Calculated properties

## hexagonal magnesium boron nitride, -0.5% biaxial strain in the (11-20) plane
vdW-DF2 results
volume: 13 Å³/atom
expt.: unstrained Mg3BN3 (P63/mmc): volume = 12.46 Å³/atom (diffraction)

## Sc3CuIn3Si2 (space group P-62m)
r²SCAN results
density of states within about 0.2 eV of the Fermi level: 0.532 states/eV per atom

## Ba-Sr-Ca-Mg compound Ba₂Sr₇CaMg₂ (space group I4mm)
GGA-PBEsol results
formation energy: 0.0 eV/atom

## MgCu₂SiS₂Se₂ (space group C2)
r2SCAN+D3(BJ) results
mean electron effective mass: 0.22 m_e

## LuGaAl2O6 (space group R3m)
GGA-PBEsol results
mean electron effective mass: 0.36 m_e

## TiTaW2Si2 (space group Fmm2)
MACE-MPA-0 (machine-learned potential) results
shear modulus (Hill average): 124.4 GPa
Young's modulus (Hill average): 323.2 GPa
Poisson's ratio (Hill average): 0.298
longitudinal speed of sound in a polycrystal: 5.998 km/s
transverse speed of sound in a polycrystal: 3.215 km/s
elastic Debye temperature: 433.4 K

## In-Sn-Pb compound In₂SnPb (space group I4̄m2), +2% uniaxial strain along [010]
r2SCAN+rVV10 results
computed band gap: 0.0 eV

## Ca₅Sb₂OTe (space group P4/mmm)
GGA-PBEsol results
elastic constant C13: 23.44 GPa
elastic constant C33: 93.15 GPa
elastic constant C44: 21.95 GPa
Poisson's ratio (Hill average): 0.241
longitudinal speed of sound in a polycrystal: 4.666 km/s
transverse speed of sound in a polycrystal: 2.725 km/s

## zinc hafnium sulfide (ZnHfS₃) (space group R3̄c)
GGA-PBEsol results
formation energy: -1.1 eV/atom

## hafnium niobium nitride (HfNb₂N₃) (space group P6̄m2)
PET-MAD-S 1.6 (machine-learned potential) results
remark: without LO-TO splitting
highest zone-center phonon frequency: 675 cm-1

## lead silicide (Pb₃Si₅) (space group Cm)
GGA-PBEsol results
formation energy: 0.4 eV/atom

## rhombohedral barium titanate, -1.6% biaxial strain in the (11-20) plane
r²SCAN results
static dielectric constant: 69
expt.: unstrained BaTiO3 (trigonal, R3m): static permittivity = 500 (173 to 203 K, approximate, below 1e8 Hz)